compound & symmetry & theory & mean atomic volume [Å³/atom] & experiment \\
\hline
monoclinic N20 Na5 Ta12 & No. 12 & r²SCAN & 12 & - \\
tetragonal O6 Sn4 Ti1 & No. 114 & r²SCAN & 20 & - \\
La4Cu2O & I4/mmm & r2SCAN+rVV10 & 25 & - \\
monoclinic O4 Sn1 Zr1 & No. 13 & r²SCAN & 12 & - \\
Y3N2F2 & R-3m & r2SCAN+rVV10 & 14 & - \\
Na7Cu2Ag2TlAs4 & P1 & r2SCAN+rVV10 & 22 & - \\
orthorhombic F3 Sc1 & No. 62 & r²SCAN & 11 & F3 Sc1 (Pm-3m): volume 16.15 Å³/atom (300 K, diffraction) \\
trigonal Ge1 Hg1 Te1 & No. 156 & r2SCAN+rVV10 & 27 & - \\
monoclinic Al4 Ga1 O16 Sc5 Zn1 & No. 11 & r²SCAN & 11 & - \\
orthorhombic Ba1 Bi1 In1 S5 Sr1 & No. 36 & r2SCAN+rVV10 & 26 & - \\
tetragonal Al1 Cu1 In2 Ni11 Te2 & No. 107 & r²SCAN & 14 & - \\
cubic O13 Ru4 Tl4 & No. 216 & r²SCAN & 13 & - \\
In4N3 & I-4m2 & r2SCAN+rVV10 & 17 & - \\
tetragonal Cl15 Li31 Mn1 O8 S1 & No. 99 & r²SCAN & 13 & - \\
LiSr15(O2)16 & Cm & r2SCAN0 & 14 & - \\
TaNi4IrCuTe2 & C2/m & r²SCAN & 16 & - \\
tetragonal Al7 Cs2 Ir9 Sb2 & No. 129 & r2SCAN+rVV10 & 20 & - \\
Ag3SiO4 & P4/nmm & r²SCAN & 14 & - \\
orthorhombic Ba1 Be1 O2 & No. 69 & r²SCAN & 16 & - \\
tetragonal Ga4 Ge3 Ni16 Ta6 & No. 139 & r²SCAN & 13 & - \\
Pr2PdTiO7 & Imma & GGA-PBEsol & 13 & - \\
tetragonal Al1 Cu1 Se4 Zn2 & No. 121 & HSE & 23 & - \\
Hf2Zr2Si7P & C2/m & r²SCAN & 17 & - \\
cubic La3 Tl1 & No. 223 & DFT-LDA & 30 & La3 Tl1 (Pm-3m): volume 32.39 Å³/atom (diffraction) \\